Computed values

1. Pt<sub>3</sub>CdAl<sub>2</sub> (P6/mmm): r²SCAN average volume per atom 17.9 Å³/atom
2. CsBa<sub>2</sub>Br<sub>4</sub>Cl (I4/mcm): r²SCAN+rVV10 average volume per atom 35.4 Å³/atom
3. LiPdH (P4<sub>2</sub>/mmc): PBEsol total magnetic moment per atom 0.00 Bohr magnetons per atom
4. valentinite (Sb<sub>2</sub>O<sub>3</sub>): HSE06 computed minimum vertical gap between the valence and conduction bands 3.25 eV, computed electronic band gap E<sub>g</sub> with SOC included 3.24 eV, ρ<sub>calc</sub> 5.42 g/cm^3, decomposition energy ΔE<sub>d</sub> (compound minus competing phases) 10 meV per atom; vs observed: optical gap = 3.3 eV (orthorhombic), density = 5.67 g/cm³ (valentinite, listed as specific gravity)
5. Mg<sub>3</sub>In (Fm-3m): r²SCAN ρ<sub>calc</sub> 3.50 g/cm^3, E<sub>coh</sub> per atom 1.94 eV/atom, electronic density of states at the Fermi level N(E<sub>F</sub>) 0.344 per eV per atom
6. NbMo2NiB3 (Cmcm): r²SCAN+rVV10 charge-current spin polarization P<sub>j</sub> (majority spin positive) 0.0 %, rms Fermi velocity 2.87 10⁵ m/s, minimum plasma energy ħω_p over all directions 2.13 eV, resistivity–MFP product 29.8 10⁻¹⁶ Ω m², ρλ along the best axis 26.5 10⁻¹⁶ Ω m², ρ × λ (worst-case axis) 36.6 10⁻¹⁶ Ω m²
7. TiO (Pm-3m): r²SCAN+rVV10 average volume per atom 11.1 Å³/atom; vs observed: TiO (Fm-3m): volume = 9.89 Å³/atom (diffraction)
8. Tc2Os (P63/mmc): r²SCAN average volume per atom 14.1 Å³/atom
9. NaAsTe<sub>2</sub> (C2/c): the Wannier-Mott model (on r²SCAN's masses and permittivity) Wannier-Mott exciton radius 21.5 Å, E<sub>b</sub> (Wannier-Mott) 0.036 eV
10. LiBF<sub>4</sub> (I4<sub>1</sub>/amd), ion: Li, by: vacancy, directions: 1: a learned potential (on structures that it relaxed and DFT didn't) MLIP energy barrier for lithium migration via the vacancy mechanism 0.02 eV
11. ZnBr2 (I-42d): r²SCAN ρ<sub>calc</sub> 4.11 g/cm^3, decomposition energy ΔE<sub>d</sub> (compound minus competing phases) -1042 meV per atom, E<sub>coh</sub> per atom 2.42 eV/atom; vs observed: ZnBr2 (I41/acd): cohesive energy = 2.36 eV per atom (heats of formation); ZnBr2 (orthorhombic): density = 4.22 g/cm³ (295 K)
12. Ir<sub>2</sub>GaGe<sub>3</sub> (Cm): r²SCAN ΔH<sub>f</sub> -0.30 eV/atom
13. FePSe (P21212), temperature: 300: Boltzmann equation in PET-MAD, on a structure that the potential relaxed and DFT didn't ratio of coherences' conductivity κ<sub>C</sub> to total lattice thermal conductivity at 300 K (Boltzmann equation, machine-learned force field) 0.0 %, τ<sub>4ph</sub>⁻¹/τ<sub>tot</sub>⁻¹ for heat-carrying phonons at T = 300 K (machine-learned potential, Boltzmann equation) 3 %, thermal-conductivity-weighted median phonon mean free path at 300 K from the BTE with a machine-learning interatomic potential 77.0 nm
14. RbK3Nb3SbO12 (Cm): HSE06 computed E<sub>gap</sub> 3.57 eV
15. NaSc₃Bi₂Te₂ (R3̄m): r²SCAN+rVV10 total magnetic moment per atom 0.00 Bohr magnetons per atom
16. BN (P-6m2): at 0 K, r²SCAN max. clamped EO coefficient r<sub>ij</sub> 4.22 pm/V, maximum n³r (clamped) 38.0 pm/V, clamped n³r/ε in the optimal direction (ε parallel to the applied field) 6.31 pm/V